* trigonal Ge3SSeTe4 (P3m1), using the Hf3SSeTe4 cell parameters: HSE06 calculated energy band gap 0.0 eV
* CaMnF6 (R-3): r²SCAN+rVV10 (remark: doubtful: it relaxed to a cell whose proportions differ from the given one's by over 8%) calculated energy band gap 3.6 eV
* monoclinic CaTl2I4 (C2/m), [010] axis strained uniaxially by -3.6%: HSE06 calculated energy band gap 3.2 eV
* hexagonal SrHOI (P6_3mc): DD-r²SCANH calculated energy band gap 5.9 eV
* CaPb4Se2S3 (C2/m): HSE06 calculated energy band gap 1.5 eV
* α-titanium (P6_3/mmc), +2% [0001] uniaxial strain, lateral dimensions fixed: HSE06 calculated energy band gap 0.0 eV; vs lab value: unstrained Ti (P63/mmc): band gap = 0 eV (a metal, no gap)
* cubic PdNiIn2 (Fm-3m): HSE12s calculated energy band gap 0.0 eV
* cubic lanthanum aluminium oxide: LDA calculated energy band gap 3.3 eV; vs lab value: LaAlO3 (amorphous): band gap = 5.6 eV
* orthorhombic Rb2Ag2TiSe4 (C222): HSE06 calculated energy band gap 2.2 eV
* tetragonal Hf2RhAu (P4/mmm): HSE06 calculated energy band gap 0.0 eV
* rhombohedral Ta2Mo3 (R-3m), using the V2Mo3 cell parameters: HSE06 calculated energy band gap 0.0 eV
* orthorhombic Ti2Pb (Cmcm): PBEsol calculated energy band gap 0.0 eV
* orthorhombic PdF4 (palladium(IV) fluoride) (Fdd2): mTASK calculated energy band gap 1.6 eV
* zincblende cadmium(II) selenide (F-43m), [111] axis strained uniaxially by -1.5%: rMGGAC calculated energy band gap 1.8 eV; vs lab value: unstrained CdSe (zincblende, F-43m): band gap = 1.7 eV (300 K)
* In4Ga3AlSb8 (P-4m2): GW (G0W0 from HSE06) calculated energy band gap 0.8 eV
* monoclinic MgWS4 (P2/c), -4.5% biaxial strain parallel to (100), zero out-of-plane strain: PBE0 calculated energy band gap 1.1 eV
* tetragonal K2SrIn (P4/mmm): r2SCAN calculated energy band gap 0.0 eV
* rhombohedral BaNiCu2 (R-3m): HSE12s+SOC calculated energy band gap 0.0 eV
* tetragonal AgMn2GaSe4 (I-42m): PBE0 (remark: not the ground state) calculated energy band gap 2.2 eV
* monoclinic ordered Hg0.5Cd0.5S (Cm), using the HgZnS2 cell parameters: BEEF-vdW (remark: doubtful: a control may not isolate what it is meant to, or may not be quite as described) calculated energy band gap 0.6 eV
* tetragonal Mg2AuCu (P4/mmm), using the Mg2AuAg cell parameters: HSE06 calculated energy band gap 0.0 eV
* molybdic anhydride-II (P2_1/m), [001] axis strained uniaxially by +0.75%: MS-B86bl calculated energy band gap 2.2 eV; vs lab value: unstrained MoO3 (orthorhombic alpha-MoO3, Pnma): band gap = 3.2 eV
* orthorhombic InGaMgO4 (Imma): HSE06 calculated energy band gap 3.9 eV
* pyrite-type SiN2, -1.2% equibiaxial strain in (001): TASK calculated energy band gap 6.4 eV
* tetragonal Sc2AgZn (P4/mmm): HSE06 calculated energy band gap 0.0 eV
* trigonal Li2SiF6 (lithium silicofluoride) (P-31m): HSE06 calculated energy band gap 11.2 eV
* monoclinic RbKTe5 (Cm): r2SCAN calculated energy band gap 0.5 eV
* orthorhombic ordered PtCd0.5Zn0.5 (Pmmm): PBEsol calculated energy band gap 0.0 eV
* rhombohedral LuScB2O6 (R-3), using the LuAlB2O6 cell parameters: HSE06 calculated energy band gap 7.0 eV
* trigonal Cs6OSe2 (P-3m1): DD-PBE0 calculated energy band gap 3.5 eV
* orthorhombic Al6PAs4Sb (Pmm2): PBEsol calculated energy band gap 0.9 eV
* trigonal WCdInF6 (P312): MS-PBEl (remark: doubtful: it relaxed to a cell whose proportions differ from the given one's by over 8%) calculated energy band gap 0.0 eV